Task: estimate the LDA (VWN) result for ε-indium monoselenide (+1.5% equibiaxial strain in (0001)).
Answer: calculated band gap 0.00 eV
Experimentally, unstrained InSe (P-6m2) has a band gap of 1.31 eV (4 K, near-band-edge photoluminescence peak).

Q: What does PBEsol give for cubic Al2Ba (Fd-3m, No. 227)?
A: The Poisson's ratio (Hill average) is 0.209, the longitudinal speed of sound in a polycrystal is 4.617 km/s, the transverse speed of sound in a polycrystal is 2.799 km/s and the elastic Debye temperature is 316.5 K.